Calculated properties

With r2SCAN meta-GGA, we obtain for Pd2BiPo (P-6m2) an rms Fermi velocity of 8.18 10⁵ m/s, an a-axis plasma frequency of 5.97 eV, an ωp,b of 5.97 eV and an intraband plasma frequency for c-axis polarisation of 5.35 eV.
Calculations on a (001)-oriented Ca3AgSn3 surface (Imm2) with r2SCAN meta-GGA yield a surface energy σ of 0.47 J m⁻².
With r2SCAN+U, we obtain for the (211) surface of DyFeO3 (Pm-3m) a surface energy σ of 0.15 J m⁻².
Calculations on Y6CN2 (C2/m) with r2SCAN meta-GGA yield a shear modulus G of 36 GPa and a Young modulus of 94 GPa.
Calculations on trirutile cobalt tantalate with r2SCAN+U yield a net magnetization of 0.00 μB/atom.
With r2SCAN+rVV10, we obtain for Cd4BeTe5 (I-4) a calculated minimum direct energy gap of 1.58 eV.
Calculations on BaSn3O4 (P-62c) with HISS yield a calculated HISS band gap of 2.88 eV and a calculated excess of the smallest direct bandgap over the fundamental bandgap at the HISS level of 0.00 eV.
With r2SCAN, for one domain at 0 K, we obtain for sodium ozonide (Imm2) a magnitude of the longitudinal piezoelectric coefficient d33 along c of 20.5 pC/N.
Calculations on spinel LiTi2O4 with time-dependent r2SCAN yield an energy loss at the strongest EEL peak by time-dependent density functional theory of 26.1 eV.
Calculations on Al3CrO6 (R3) with r2SCAN+U yield a shear modulus G of 152 GPa and a Young modulus of 379 GPa.
Calculations on V2WO8 (Cm) with r2SCAN meta-GGA yield a density ρ of 4.81 g/cm3, a decomposition energy (negative if stable) of 23 meV per atom and an atomisation energy per atom of 6.03 eV atom⁻¹.
Calculations on BeCdSi2P4 (I-4) with r2SCAN meta-GGA yield an a-axis lattice thermal conductivity at 300 K (r2SCAN, phonon BTE) of 20.56 W m⁻¹ K⁻¹, a κL along b at 300 K (r2SCAN, phonon BTE) of 20.56 W m⁻¹ K⁻¹, a lattice thermal conductivity κL in the c direction at 300 K from the phonon BTE with the r2SCAN functional of 19.56 W m⁻¹ K⁻¹, a phonon mean free path at 50% cumulative lattice thermal conductivity at 300 K (BTE, r2SCAN) of 227.9 nm, a directionally averaged lattice thermal conductivity κl at 300 K for a monoisotopic composition (Peierls–Boltzmann equation, r2SCAN) of 21.16 W m⁻¹ K⁻¹ and a r2SCAN BTE 4ph share of heat-carrying phonon scattering at T = 300 K of 6.3 %.
With r2SCAN+rVV10, we obtain for NaSn4Se8 (P-3m1) a B0 of 25 GPa.
Calculations on dolerophanite (copper oxysulfate) with r2SCAN meta-GGA yield a net magnetization of 0.00 μB/atom. Experimentally, CuS0.5O2.5 (alloy, C2/m) has a saturation moment per atom of 0.0575 μB (along b, 1.5 K, neutron diffraction).
Calculations on Cd8Te7S (P-42m) with r2SCAN meta-GGA yield a calculated Kane energy at the minimum direct band gap of 10.65 eV.
With Boltzmann equation in r2SCAN, we obtain for tetragonal double perovskite strontium zinc tungstate a fractional contribution of intermode tunnelling to κph at T = 300 K from the phonon Boltzmann equation in r2SCAN of 30.91 %, a κph anisotropy ratio (max/min, 300 K, r2SCAN-BTE) of 1.22, a r2SCAN phonon thermal conductivity κph in the direction of poorest heat conduction at 300 K of 1.59 W m⁻¹ K⁻¹, an average frequency-normalised phonon linewidth at 300 K (Boltzmann transport, r2SCAN) of 6.90 % and an isotropic average of the lattice thermal conductivity tensor at 300 K (Boltzmann transport, r2SCAN meta-GGA) of 1.71 W m⁻¹ K⁻¹.
Calculations on ordered AgGaSe0.5S1.5 (C2) with HSE06 hybrid DFT yield a calculated minimum direct energy gap of 2.03 eV.
With r2SCAN meta-GGA, we obtain for La2ZrO5 (Pnma) an enthalpy of formation of -3.74 eV atom⁻¹.
Calculations on AgZn2InTe4 (I-4) (temperature: 300) with r2SCAN meta-GGA yield a r2SCAN Boltzmann-transport lattice thermal conductivity κl along the best-conducting direction at 300 K of 3.88 W m⁻¹ K⁻¹, a directionally averaged lattice thermal conductivity κl at 300 K for a monoisotopic composition (Peierls–Boltzmann equation, r2SCAN) of 3.83 W m⁻¹ K⁻¹, a r2SCAN BTE 4ph share of heat-carrying phonon scattering at T = 300 K of 20.7 %, a phonon mean free path at 50% cumulative lattice thermal conductivity at 300 K (BTE, r2SCAN) of 142.7 nm, an a-axis lattice thermal conductivity at 300 K (r2SCAN, phonon BTE) of 3.88 W m⁻¹ K⁻¹ and a κL along b at 300 K (r2SCAN, phonon BTE) of 3.88 W m⁻¹ K⁻¹.
With PBEsol, with HSE06's band energies, we obtain for defect chalcopyrite cadmium indium telluride (I-4) a τm (holes) of 38 fs, a hole mobility μh along the most favorable axis, calculated with full matrix elements of 130 cm²/Vs, an abs(S) at nh = 10¹⁸ cm⁻³ (same model) of 390 uV/K, a m*_DOS,h (HSE06 bands) of 0.47 m_e, a p-type weighted mobility μp(md*/m0)^(3/2) of 37 cm²/Vs and an ab-plane hole mobility μh for tetragonal, trigonal or hexagonal symmetry of 130 cm²/Vs.
Calculations on MgHfF6 (Fm-3m) with r2SCAN meta-GGA yield a shear modulus G of 41 GPa and a Young modulus of 105 GPa.
Calculations on LTO Nd2NiO4 with r2SCAN+U yield a volume per atom of 13.1 Å³ per atom. In experiments on it, the volume is 13.05 Å³/atom (diffraction).
With optB86b-vdW, we obtain for Ca2IrB (R3m) a density ρ of 5.29 g/cm3, a decomposition energy (negative if stable) of 36 meV per atom and a D(EF) of 0.58 per eV per atom.
With AMSET without the carriers' screening of phonons (r2SCAN's bands fitted to HSE06's, with spin-orbit coupling), we obtain for ZrGeTe4 (Cmc21) (temperature: 600, bands: hse06, carriers: holes, doping: 19) a μp at 600 K from AMSET of 62 cm²/Vs, a μh (AMSET, 600 K, second-best axis) of 74 cm²/Vs, a polar optical phonon (POP) fraction of intrinsic hole scattering at 600 K of 93 %, a 1/τ_POP (holes, pure crystal, 600 K) of 50.0 per ps, a hole mobility at p = 10¹⁹ cm⁻³ and 600 K (AMSET) of 49 cm²/Vs and a hole conductivity σp from AMSET (10¹⁹ holes/cm³, 600 K) of 79 S/cm.
Calculations on Lu2O2(O2) (C2/m) with Slack's formula on r2SCAN's elastic constants yield a lattice thermal conductivity estimated with the Slack equation at 300 K of 10.6 W m⁻¹ K⁻¹.
Calculations on La2ZnO2 (I4/mmm) with r2SCAN meta-GGA yield a net magnetization of 0.00 μB/atom.
With r2SCAN+rVV10, we obtain for Nb3AsTe3 (P63/m) a volume per atom of 24.0 Å³ per atom.
With r2SCAN meta-GGA, we obtain for the (111) surface of InB3O6 (C2) a surface energy σ of 0.59 J m⁻².
Calculations on La2InBi4 (P-4m2) with r2SCAN+rVV10 yield a density ρ of 8.91 g/cm3, a decomposition energy (negative if stable) of 14 meV per atom, an atomisation energy per atom of 3.79 eV atom⁻¹ and a D(EF) of 0.26 per eV per atom.
With r2SCANh, we obtain for Lu2MoO6 (C2/c) a calculated minimum direct energy gap of 2.99 eV, a calculated band gap with SOC of 2.96 eV, a density ρ of 8.24 g/cm3 and a decomposition energy (negative if stable) of -30 meV per atom.
With r2SCAN meta-GGA, we obtain for Li2Pt (P6/mmm) a net magnetization of 0.00 μB/atom.
With r2SCAN meta-GGA, we obtain for NiCr2Te4 (Fd-3m) a volume per atom of 24.3 Å³ per atom.